In₃PAs₂ (space group Pmm2, no. 25) ((001) plane strained biaxially by -1%) was studied in GFN1-xTB (tight binding), where its strain energy per atom equals 0.966 meV atom⁻¹ and its direction-averaged in-plane stress σ_ip (positive for tension) equals -0.560 GPa.

Within optB88-vdW, TiSiO4 (space group I-4) (remark: doubtful: it relaxed to a cell whose proportions differ from the given one's by over 8%) is found to have a conduction-band effective mass of 3.04 m_0.

ordered Mg₀.₃₇₅Cd₀.₂₅Zn₀.₃₇₅O (space group P3m1, no. 156) was studied in PBE+D3 (remark: doubtful: it includes the strain energy of another functional's geometry), where its ΔE_f equals -1.8 eV/atom.

Within PET-OMat-S (machine-learned potential), HfWO₄ (space group Pmn2₁, no. 31) ((001) plane strained biaxially by +2.4%) (remark: doubtful: it relaxed to a cell whose proportions differ from the given one's by over 8%) is found to have a V/N of 13 Å³ per atom.

cubic perovskite BaFeO₃ was studied in DFT (r2SCAN), where its net magnetization equals 0.8 μB per atom. In the lab, it shows a saturation moment per atom of 0.7 μB (cubic perovskite, powder, in a saturating field, magnetisation).

Hf3Ta5Si8 (space group Pm) was studied in rVV10, where its near-Fermi-level density of states (DOS, window half-width ≈ 0.4 eV) equals 0.477 states/eV per atom.

ordered Sn₀.₃₇₅Si₀.₁₂₅Ge₀.₅ (space group P-43m, no. 215) was studied in PET-OMat-S (machine-learned potential), where its G_Hill equals 30.34 GPa, its Hill Young's modulus E_H equals 75.82 GPa, its elastic modulus C11 equals 78.64 GPa, its elastic modulus C12 equals 36.34 GPa and its elastic modulus C44 equals 38.64 GPa.

Within DFT (PBE), body-centered tetragonal ZnO (uniaxially strained by +1% along [001]) (remark: doubtful) is found to have an average ε_∞ of 5.226 and a long-wavelength index of refraction (isotropic average) of 2.286. Measurements on unstrained ZnO (P63mc) find an electronic permittivity of 3.72 and a refractive index of 2.02 (average, white pigment).

Zr₃WRu₂Si₃ (space group Amm2, no. 38) ((100) plane strained biaxially by +0.5%) was studied in DFT (PBE), where its near-Fermi-level density of states (DOS, window half-width ≈ 0.2 eV) equals 0.381 states/eV per atom, its strain energy per atom equals 0.681 meV atom⁻¹ and its direction-averaged in-plane stress σ_ip (positive for tension) equals 1.476 GPa.

Within DFT (r2SCAN), GaAlO₃ (space group R3c, no. 161) is found to have a ΔE_f of -2.7 eV/atom.

A freestanding sheet of CrAlBr₆ was studied in DFT-LDA, where its computed band-gap energy equals 1.6 eV.

rhombohedral BiFeO₃ (under an applied pressure of 5 GPa) was studied in DFT (PBEsol), where its lattice constant a equals 5.498 Å, its unit-cell parameter c equals 13.31 Å, its density equals 8.941 g/cm3, its average nearest-neighbor distance equals 2.000 Å, its d_min(Fe–first shell) equals 1.920 Å and its maximum distance from Fe to its first-shell neighbors equals 2.070 Å. When BiFeO3 (rhombohedral R3c) at ambient pressure is measured, the density is 8.33 g/cm³ (powder, X-ray density, XRD Rietveld). When BiFeO3 (rhombohedral distorted perovskite, R3c) at ambient pressure is measured, a = 5.582, c = 13.869 Å (300 K, hexagonal setting, X-ray powder diffraction refinement).

Within DFT-LDA, In₄AsN₃ (space group P-43m, no. 215) is found to have a V/N of 18 Å³ per atom.

YTe3 (space group Cmcm) (+3% shear strain between [010] and [001]) was studied in PBE+D3(BJ), where its near-Fermi-level density of states (DOS, window half-width ≈ 0.2 eV) equals 0.238 states/eV per atom, its strain energy per atom equals 1.561 meV atom⁻¹ and its τ equals 0.571 GPa.

Within PET-OMAD-S (machine-learned potential), L12 Au₃Cu is found to have a v_L (polycrystal) of 3.414 km/s, a transverse elastic wave velocity in the polycrystal of 1.410 km/s and a Debye temperature (elastic) of 190.0 K.

2H-ZnS was studied in GW (G₀W₀@PBEsol), where its computed direct band gap equals 3.392 eV. In the lab, it shows a band gap of 3.91 eV (2H, 2 K, gap at Gamma).

CsKMgSe₂ (space group P-4m2, no. 115) (under an applied pressure of 4.5 GPa) was studied in LDA+SOC, where its computed band-gap energy equals 1.6 eV.

BaZrNi8Sn2 (space group Cmmm) (-2.25% uniaxial strain along [100], other dimensions held) was studied in MACE-MPA-0 (machine-learned potential), where its strain energy per atom equals 4.646 meV atom⁻¹ and its stress along the uniaxial loading direction (positive for tension) equals -4.315 GPa.

ordered Cd₀.₂₅Zn₀.₇₅S₀.₅Se₀.₅ (space group P3m1, no. 156) ((0001) plane strained biaxially by -3.6%) was studied in Stillinger-Weber (force field), where its V/N equals 21 Å³ per atom.

TiYTa₂O₈ (space group C2, no. 5) was studied in DFT (r2SCAN), where its ΔE_f equals -3.3 eV/atom.

Within DFT (PBEsol), baddeleyite-type TiO₂ ((001) plane strained biaxially by +1.6%) is found to have a lattice constant a of 4.860 Å, a lattice constant b of 4.944 Å, a unit-cell parameter c of 4.962 Å, a density of 4.532 g/cm3, an average nearest-neighbor distance of 1.933 Å and a d_min(O–first shell) of 1.893 Å. In experiments on unstrained TiO2 (akaogiite, P21/c), the density is 4.72 g/cm³.

Within rev-vdW-DF2, ZrSi₂N₄ (space group R3m, no. 160) (remark: doubtful) is found to have a reciprocal of the direction-averaged inverse hole effective mass of 0.945 m_0.

Na₃SbS₃ (space group R3c, no. 161) was studied in DFT (PBEsol), where its density equals 3.034 g/cm3, its average nearest-neighbor distance equals 2.618 Å, its lattice constant a equals 11.55 Å, its unit-cell parameter c equals 8.153 Å and its Na-site bond length averaged over the 3 nearest neighbours equals 2.852 Å.

Fe2PtPd3Ni6 (space group Pmm2) was studied in DFT (PBE), where its near-Fermi-level density of states (DOS, window half-width ≈ 0.4 eV) equals 1.097 states/eV per atom, its DOS spin polarization near E_F equals -57.38 % and its largest atomic spin magnetic moment equals 3.104 μB.

Within WC, NaFeAs (space group P4/nmm, no. 129) (remark: doubtful; without LO-TO splitting) is found to have a top zone-centre optical mode of 306 1/cm. Measurements on NaFeAs (P4/nmm) find a highest zone-centre phonon of 281 cm⁻¹ (single crystal, polarised Raman scattering).

ordered ZnSn₀.₅Ge₀.₅O₃ (space group R3, no. 146) was studied in MACE-MPA-0 (machine-learned potential), where its K_0 equals 184 GPa.

Within DFT (PBE), MnAl₄ (space group Im-3m, no. 229) is found to have a net magnetization of 0.0 μB per atom.

Within revPBE, FeCoB₂ (space group Pmn2₁, no. 31) is found to have a V/N of 8 Å³ per atom.

Within HSE06@PBE, Cs₂Te₃ (space group Cmc2₁, no. 36) is found to have a computed band-gap energy of 1.1 eV.

Within rev-vdW-DF2, anti-CdI2-type Ti₂O (space group P-3m1, no. 164) ((0001) plane strained biaxially by +1.5%) is found to have a near-Fermi-level density of states (DOS, window half-width ≈ 0.2 eV) of 0.371 states/eV per atom.

ordered Cd₀.₅Hg₀.₅S₀.₅Te₀.₅ (space group R3m, no. 160) was studied in DFT (PBEsol), where its V/N equals 30 Å³ per atom.

Mo₄AlC₃ (space group P6₃/mmc, no. 194) (uniaxially strained by -3% along [11-20]) was studied in DFT (PBEsol), where its V/N equals 12 Å³ per atom.